Calculated properties

## Cs2ZnCo2Te4 in P42/nnm, #134
r2SCAN+rVV10 results
net spin moment: 0.00 μ_B/atom

## YCoSn in P-62m, #189
r2SCAN+rVV10 results
G: 44 GPa
tensile modulus: 115 GPa

## NaBiTe2 in R-3m, #166
PBE results
average volume per atom: 33.7 Å³/atom

## CsCuTe in P63/mmc
HSE06 results
heat of formation: -0.74 eV per atom

## Cs4Co3I12 in P21/c, #14
r2SCAN+rVV10 results
average volume per atom: 37.9 Å³/atom

## La6In2ON in Fm-3m
r²SCAN results
heat of formation: -1.33 eV per atom

## potassium hexabromoosmate(IV) (K2OsBr6) in I4/mmm, #139
r²SCAN results
average volume per atom: 31.1 Å³/atom
observed: K2OsBr6 (Fm-3m): volume = 30.35 Å³/atom (diffraction)

## β-bismuth trioxide
r²SCAN results
net spin moment: 0.00 μ_B/atom

## Cd2AsBr2 in P21/c, #14
r2SCAN+rVV10 results
heat of formation: -0.68 eV per atom

## YMgCu4 in F-43m, #216
PBE results
G: 44.4 GPa
tensile modulus: 115 GPa

## Ba2SrMoO6 in I4/m, #87
r²SCAN results
net spin moment: 0.00 μ_B/atom

## Sr3(BO3)P in P63/mmc, #194
r²SCAN results
net spin moment: 0.00 μ_B/atom

## MnNb2S4 in Cc
r2SCAN+rVV10 results
ρ: 4.97 g/cm3
energy above the convex hull of competing phases: 17 meV atom⁻¹
cohesion energy: 5.49 eV per atom
observed: Mn0.5NbS2 (alloy, hexagonal): density = 4.71 g/cm³

## LiNbO3 in Cmcm
HSE06 results
calculated smallest valence-to-conduction band separation at the same k-point: 3.76 eV
observed: LiNbO3 (R3c): smallest direct gap = 3.9 eV (single crystal, 298 K, direct transition)

## BaMnSb2 in Imm2, #44
a study of an altermagnet's splitting in HSE06 (with r2SCAN+rVV10's k-mesh correction) results
remark: from a coarse k-mesh
mean altermagnetic spin-splitting energy calculated with the HSE06 hybrid functional: 0.006 eV

## MgNiPb2 in Cmcm, #63
r²SCAN results
average volume per atom: 22.2 Å³/atom